1. CO$_{2}$ (carbon dioxide) in P3$_{1}$21, (0001) surface, 7.7 Å thick layer: PBEsol mean nearest-neighbour (NN) spacing 1.332 Å, distance between the top and bottom atomic planes of the slab 7.593 Å, shortest interatomic distance 1.184 Å
2. ordered InP$_{0.5}$As$_{0.5}$(11$\bar{2}$0) surface in R3m, 6.3 Å thick layer: PBE+D3(BJ) ionisation energy 5.0 eV
3. Ag4Br3Cl in Pm-3m, Li substituting for Ag (next to 4 Br and 2 Cl), 1 in 16: PBE (remark: doubtful) ΔE$_{sub}$ -2.5 eV
4. 2H-silicon(10$\bar{1}$0) surface, d$_{slab}$ = 13.3 Å, hydrogen termination: PBEsol film thickness t between the outermost non-hydrogen atom centers 11.00 Å, d$_{min}$ (non-H atoms only) 2.343 Å
5. Al$_{4}$As$_{2}$GaP$_{3}$(100) surface in Imm2, 5.9 Å thick layer: PBE0@PBE ionisation energy 6.3 eV
6. CdI2-type H$_{2}$O$_{2}$Zn, nanosheet, 4L: r2SCAN+D3(BJ) height difference Δz between the highest and lowest atoms 17.60 Å, mean spacing of neighbouring layers 4.540 Å
7. AlGa$_{2}$O$_{6}$Sc in Cm, neutral $\mathrm{V_{Ga}}$ defect (site 1 of 2), supercell size: 30 atoms: LDA (remark: doubtful) cell spin magnetic moment 3 μB, maximum local spin moment 0.729 μB
8. FeLiP in P4/nmm: r²SCAN density of states within about 0.4 eV of the Fermi energy 0.454 states/eV per atom
9. Al$_{2}$As$_{2}$GaP in P3m1, neutral $\mathrm{V_{Ga}}$ defect, supercell size: 24 atoms: r²SCAN maximum local spin moment 0.216 μB
10. HfMoCN in P3: r²SCAN density of states within about 0.4 eV of the Fermi energy 0.286 states/eV per atom
11. HgIn$_{2}$Se$_{4}$ (mercury indium selenide) in C2: HSE06@PBE theoretical band gap 1.3 eV; vs expt.: HgIn2Se4 (I-4): band gap 1.58 eV (experimental column of Table 2)
12. CdCl2 in R-3m, sheet, 4 layers: SevenNet-0+D3(BJ) (machine-learned potential) energy of cleavage 0.2 J/m2